Calculated properties

Formula & Symmetry & Case & observed & Functional & Result \\
\hline
cristobalite-type boron arsenate & - & (100) face, 4.5 Å thick film & - & PBE+D3 & computed energy gap 2.6 eV \\
calcium magnesium silicide & F-43m, cubic & - & CaMgSi (Pnma): volume 22.68 Å³/atom (100 K, diffraction) & DFT-r2SCAN & volume per atom 25 Å³ per atom \\
indium antimonide-I & - & (110) face, 9.4 Å thick film & bulk InSb (sphalerite, F-43m): band gap 0.17 eV (300 K, direct) & PW91 & computed energy gap 0.8 eV \\
TaSnS2Se2 & P2/m & sheet, 1 layer & - & PBE+D3(BJ) & cleavage energy 0.4 J/m² \\